How well do first-principles methods describe Na2Te2O5 (C2/c)?

Volume: expt.: 15.02 Å³/atom (diffraction) | calculated: r2SCAN+rVV10 14.72 Å³/atom; HSE06 15.66 Å³/atom; r2SCAN 15.19 Å³/atom